Simulation summary

Q: What does DFT (r2SCAN) give for the I_Te defect in InTe (indium(II) telluride) [No. 225] (1 in 16)?
A: The a-axis length is 6.266 Å, the average distance from the impurity site to the 6 nearest atoms is 3.252 Å and the relative change in volume per atom is 1.695 %.

Task: estimate the DFT (r2SCAN) result for the Li_Cu defect in NbRh₂Cu [No. 123] (1 in 8).
Answer: a-axis length 3.992 Å, cell length c 3.524 Å, average distance from the impurity site to the 12 nearest atoms 2.718 Å and relative change in volume per atom 0.041 %

When Cs2Au2SnS4 (Fddd) is measured, a = 6.143, b = 14.296, c = 24.578 Å (diffraction, on the paper's own axes).
Q: What does DFT (r2SCAN) give for Cs₂Au₂SnS₄ [No. 70]?
A: The a-axis length is 6.190 Å, the b is 14.49 Å and the cell length c is 25.07 Å.

Q: What does DFT (r2SCAN) give for the As_Cu defect in stannite-type copper cadmium tin selenide (12.5% As) (remark: doubtful: the cell's symmetry or starting geometry may have kept it from a lower structure)?
A: The a-axis length is 5.932 Å, the cell length c is 11.59 Å, the average distance from the impurity site to the 4 nearest atoms is 2.647 Å and the relative change in volume per atom is 3.694 %.

Task: estimate the DFT (r2SCAN) result for the Be_Al defect (site 1 of 4) in GaAl₄NAs₄ [No. 8] (3.57% Be).
Answer: a-axis length 12.70 Å, b 3.788 Å, cell length c 9.394 Å, average distance from the impurity site to the 4 nearest atoms 2.260 Å and relative change in volume per atom -0.861 %

Q: What does DFT (r2SCAN) give for Nb₈V₂Mo [No. 12]?
A: The a-axis length is 15.21 Å, the b is 4.565 Å, the cell length c is 5.369 Å, the calculated density is 8.383 g/cc, the mean nearest-neighbor separation is 2.725 Å and the β angle of the conventional unit cell is 90.20 °.

Q: What does DFT (r2SCAN) give for the P_N defect (site 2 of 3) in YWN₃ [No. 6] (1 in 21)?
A: The a-axis length is 3.992 Å, the b is 3.654 Å, the cell length c is 5.301 Å, the average distance from the impurity site to its closest neighbour is 2.250 Å and the relative change in volume per atom is -1.323 %.

Task: estimate the DFT (r2SCAN) result for Cd substituting for Ag (site 3 of 3) in AuAg5In2 [Pbam] (1 in 20).
Answer: a-axis length 6.002 Å, b 12.07 Å, cell length c 4.081 Å, average distance from the impurity site to the 12 nearest atoms 2.991 Å and relative change in volume per atom 0.669 %

Task: estimate the r2SCAN+D3(BJ) result for Zr2PS2 [R-3m].
Answer: a-axis length 3.674 Å, cell length c 26.72 Å, calculated density 4.426 g/cc, mean nearest-neighbor separation 2.577 Å and average interlayer spacing 8.907 Å

Q: What does DFT (r2SCAN) give for CaMnRhP₂ [No. 119]?
A: The a-axis length is 3.954 Å and the cell length c is 9.865 Å.

Q: What does DFT (r2SCAN) give for CoAl4 [I4/mmm]?
A: The a-axis length is 2.748 Å and the cell length c is 18.78 Å.

Q: What does DFT-PBEsol give for Si substituting for As (site 3 of 3) in U2Cu2As3O [P4/nmm] (8.33% Si)?
A: The a-axis length is 3.854 Å, the cell length c is 17.52 Å, the average distance from the impurity site to the 4 nearest atoms is 2.428 Å and the relative change in volume per atom is -0.601 %.

Task: estimate the DFT (r2SCAN) result for the Sb_Si defect in CsKSiH₆ [No. 216] (1 in 8).
Answer: a-axis length 8.306 Å, average distance from the impurity site to the 6 nearest atoms 1.884 Å and relative change in volume per atom 2.973 %

Q: What does DFT (r2SCAN) give for Sn substituting for P (next to 4 Al) in In2Al3P3As2 [Cm] (6.67% Sn)?
A: The a-axis length is 13.48 Å, the b is 4.072 Å, the cell length c is 9.947 Å, the average distance from the impurity site to the 4 nearest atoms is 2.632 Å and the relative change in volume per atom is 1.602 %.

Task: estimate the DFT-PBEsol result for a (10-10) film of ZrNi₂Si (about 10 Å thick (on the ordered crystal's own axes)).
Answer: a-axis length 3.940 Å, b 8.052 Å, mean nearest-neighbor separation 2.391 Å and distance between the outermost atomic planes 8.819 Å

Task: estimate the DFT (r2SCAN) result for SrAuP [No. 71].
Answer: a-axis length 4.335 Å, b 7.527 Å, cell length c 8.525 Å, calculated density 7.535 g/cc, mean nearest-neighbor separation 2.682 Å and smallest interatomic separation 2.296 Å

In the lab, HfSe2 (P-3m1) shows a = 3.741 Å (CdI2 type).
Task: estimate the r2SCAN+rVV10 result for 1T-HfSe2 [P-3m1].
Answer: a-axis length 3.757 Å and cell length c 6.201 Å

Q: What does DFT-PBEsol give for the Re_Ta defect in M-type gadolinium orthotantalate [No. 15] (12.5% Re)?
A: The a-axis length is 6.974 Å, the b is 11.01 Å, the cell length c is 5.057 Å, the average distance from the impurity site to the 4 nearest atoms is 1.892 Å and the relative change in volume per atom is -0.199 %.

Q: What does DFT (r2SCAN) give for Ga substituting for Au in Zr6NbAu [C2/m] (1 in 4)?
A: The a-axis length is 6.679 Å, the b is 6.672 Å, the cell length c is 8.384 Å, the average distance from the impurity site to the 8 nearest atoms is 2.939 Å and the relative change in volume per atom is -0.263 %.

Q: What does DFT (r2SCAN) give for the Hf_Sr defect in α-strontium metatantalate (1 in 4)?
A: The a-axis length is 11.17 Å, the b is 7.591 Å, the cell length c is 5.364 Å, the average distance from the impurity site to the 8 nearest atoms is 2.281 Å and the relative change in volume per atom is -4.117 %.

Q: What does DFT (r2SCAN) give for Te substituting for Ga in wolframite-type GaTaO4 [P2/c] (1 in 4)?
A: The a-axis length is 4.683 Å, the b is 5.638 Å, the cell length c is 5.099 Å, the average distance from the impurity site to the 6 nearest atoms is 2.133 Å and the relative change in volume per atom is 5.831 %.

Task: estimate the DFT (r2SCAN) result for a sheet of TaMo2S6.
Answer: a-axis length 3.253 Å, b 16.90 Å and distance between the outermost atomic planes 3.105 Å

Q: What does DFT (r2SCAN) give for LaScAl₄ [No. 216]?
A: The a-axis length is 7.875 Å.

Task: estimate the DFT (r2SCAN) result for MgCdZn₂S₄ [No. 156].
Answer: a-axis length 3.935 Å and cell length c 12.96 Å

Task: estimate the DFT (r2SCAN) result for the Ti_Al defect in RuAl₂ [No. 139] (1 in 18).
Answer: a-axis length 3.120 Å, cell length c 8.533 Å, average distance from the impurity site to the 14 nearest atoms 2.815 Å and relative change in volume per atom 0.906 %

Q: What does r2SCAN+D3(BJ) give for Hf₃TaSe₈ [No. 10]?
A: The a-axis length is 6.214 Å, the b is 3.674 Å, the cell length c is 12.76 Å, the calculated density is 7.686 g/cc, the mean nearest-neighbor separation is 2.632 Å and the β angle of the conventional unit cell is 90.03 °.

Q: What does DFT (r2SCAN) give for I substituting for Se (next to 1 Hf and 2 Ti) in a sheet of HfTi2VSe8 (1 in 16)?
A: The a-axis length is 6.274 Å, the b is 7.269 Å, the distance between the outermost atomic planes is 3.417 Å, the average distance from the impurity site to the 3 nearest atoms is 2.982 Å and the per-atom area change ΔA/A0 is 2.739 %.

Q: What does DFT (r2SCAN) give for the Si_In defect in Hf₃InN [No. 63] (1 in 6)?
A: The a-axis length is 3.346 Å, the b is 11.59 Å, the cell length c is 8.949 Å, the average distance from the impurity site to the 11 nearest atoms is 2.998 Å and the relative change in volume per atom is -1.990 %.

Task: estimate the DFT (r2SCAN) result for InGaAlSb₃ [No. 8].
Answer: a-axis length 14.73 Å, b 4.441 Å and cell length c 6.290 Å

Task: estimate the DFT (r2SCAN) result for the I_Te defect (site 1 of 3) in Zr₅Te₆ [No. 164] (1 in 18).
Answer: a-axis length 11.80 Å, cell length c 7.182 Å, average distance from the impurity site to the 5 nearest atoms 3.015 Å and relative change in volume per atom 0.134 %

Q: What does DFT (r2SCAN) give for the Sr_Y defect in CaYIr₄ [No. 216] (1 in 4)?
A: The a-axis length is 7.555 Å, the average distance from the impurity site to the 16 nearest atoms is 3.207 Å and the relative change in volume per atom is 0.945 %.

Task: estimate the DFT-PBEsol result for RuNi₄ [No. 71].
Answer: a-axis length 2.511 Å, b 3.534 Å, cell length c 12.38 Å, calculated density 10.15 g/cc, mean nearest-neighbor separation 2.449 Å and smallest interatomic separation 2.440 Å